First-principles data

Task: estimate the DFT-r2SCAN result for Na3Li3TePo2 (Imm2, #44) (under uniaxial strain of +1.5% in the [001] direction).
Answer: calculated E_gap 2.33 eV

Task: estimate the MACE-MPA-0 (machine-learned potential) result for AgCuZn4 (P4/mmm) (remark: without LO-TO splitting).
Answer: highest Γ-point phonon frequency 197 cm⁻¹

Task: estimate the optB88-vdW result for LaPtSb (F-43m).
Answer: formation enthalpy -1.12 eV/atom

Task: estimate the MACE-MPA-0 (machine-learned potential) result for BaIrSnO6 (P312, #149) (remark: not the ground state).
Answer: bulk modulus B_0 76 GPa

Task: estimate the Stillinger-Weber (force field) result for ordered Cd0.75Hg0.25S0.5Te0.5 (P3m1, #156) (under uniaxial strain of -1% in the [0001] direction).
Answer: strain-induced change in total energy 0.677 meV atom⁻¹ and stress along the uniaxial loading direction (positive for tension) -0.742 GPa

Task: estimate the DFT-r2SCAN result for ordered KYSe1.5S0.5 (Cm, #8).
Answer: formation enthalpy -2.06 eV/atom

Task: estimate the WC result for Li2CdSiSe3Te (Cm).
Answer: electron band mass 0.17 mₑ

Q: What does DFT-PBEsol give for fluorite-type PtIn2 (remark: without LO-TO splitting)?
A: The highest Γ-point phonon frequency is 139 cm⁻¹.

Q: What does optB88-vdW give for MgHgS2 (Cm)?
A: The atomic volume is 22.8 Å3/atom.

Task: estimate the DFT-r2SCAN result for MoMgZn2 (P4/mmm).
Answer: ρ_calc 6.718 g cm⁻³, average nearest-neighbor distance 2.729 angstrom, cell parameter a 2.729 angstrom, cell parameter along the c axis 8.334 angstrom and mean Mg-site bond distance (CN = 12) 2.839 angstrom

Task: estimate the GFN1-xTB (tight binding) result for Ga3P2As (C222).
Answer: atomic volume 22.9 Å3/atom

Q: What does DFT-HSE06 give for Fe3Ga (Immm, #71) (uniaxial [010] strain of +2%, laterally clamped)?
A: The calculated E_gap is 0.00 eV.

Q: What does DFT-PBEsol give for Zr4PN3 (Pm-3m, #221)?
A: The formation enthalpy is -1.51 eV/atom.

Q: What does DFT-PBEsol give for MgSnAsSb (R3m, #160)?
A: The atomic volume is 30.5 Å3/atom.

Q: What does r2SCAN+D3(BJ) give for AgHg2GaS4 (I-42m)?
A: The electron band mass is 0.09 mₑ.

Q: What does rigid-ion Morse (force field) give for SnGeSiO6 (P312, #149) (biaxially strained by -4.5% in the (0001) plane)?
A: The lowest optical phonon frequency at Γ (imaginary shown as negative) is 226.9 cm⁻¹.

Q: What does DFT-r2SCAN give for Sc3Ru3Ge2Si (P-62m, #189)?
A: The electrical resistivity at 300 K is 83.3 μΩ·cm.

Q: What does DFT-PBEsol give for LiSr2O6I (R-3, #148)?
A: The bulk modulus B_0 is 87 GPa.

Q: What does DFT-r2SCAN give for MgCd2Zn3Te6 (P3m1, #156)?
A: The atomic volume is 31.6 Å3/atom.

Q: What does r2SCAN+D3(BJ)-ATM give for Sc2N (P63mc, #186) (biaxially strained by +2.4% in the (11-20) plane)?
A: The atomic volume is 16.5 Å3/atom.

Q: What does DFT-r2SCAN give for Sn6PbSi3 (R3m) (on the lattice of Sn6GeSi3) (remark: without LO-TO splitting)?
A: The highest Γ-point phonon frequency is 354 cm⁻¹.

Q: What does DFT-PBEsol give for WRuAl2 (Amm2, #38)?
A: The lowest optical phonon frequency at Γ (imaginary shown as negative) is -40.45 cm⁻¹.

Task: estimate the DFT (LDA) result for ε-bismuth(III) oxide (Pccn, #56) (biaxially strained by -1.5% in the (100) plane).
Answer: strain-induced change in total energy 2.282 meV atom⁻¹ and average in-plane stress (tensile positive) -1.468 GPa

Q: What does DFT (LDA) give for perovskite KZnF3 (Pm-3m)?
A: The atomic volume is 12.7 Å3/atom.
As measured, KZnF3 (Pm-3m) has a volume of 13.29 Å³/atom (diffraction).

Q: What does DFT-HSE06 give for ordered W0.5Mo0.5Si2 (P4/nmm, #129)?
A: The calculated E_gap is 0.00 eV.

Q: What does DFT-HSE06 give for SrCo2Al9 (P6/mmm, #191)?
A: The mean density of states in a window of roughly ±0.4 eV centred on E_F is 0.129 states/eV per atom.

Q: What does DFT-HSE06 give for CoIr3Sb4Te4 (R3, #146)?
A: The lowest optical phonon frequency at Γ (imaginary shown as negative) is 93.79 cm⁻¹.

Task: estimate the PET-MAD-S 1.6+D3(BJ) (machine-learned potential) result for SNF (P-421c, #114) (pressure: 1 GPa).
Answer: lowest optical phonon frequency at Γ (imaginary shown as negative) 59.54 cm⁻¹

Task: estimate the DFT-PBEsol result for barium triselenide (P-421m, #113) (with the lattice vectors of BaTe3) (remark: doubtful).
Answer: mean high-frequency relative permittivity 7.477 and directionally averaged long-wavelength refractive index 2.734

Q: What does DFT-PBEsol give for Sr2HfZr2O8 (C2/m, #12)?
A: The mean high-frequency relative permittivity is 3.913 and the directionally averaged long-wavelength refractive index is 1.978.

Q: What does DFT-HSE06 give for Pt2Zn2Ga (P-3m1, #164)?
A: The mean density of states in a window of roughly ±0.2 eV centred on E_F is 0.343 states/eV per atom.

Task: estimate the DFT-r2SCAN result for stannite-type copper zinc germanium selenide (under uniaxial strain of -3.6% in the [100] direction).
Answer: atomic volume 21.6 Å3/atom
When unstrained Cu2ZnGeSe4 (I-42m) is measured, the volume is 21.73 Å³/atom (diffraction).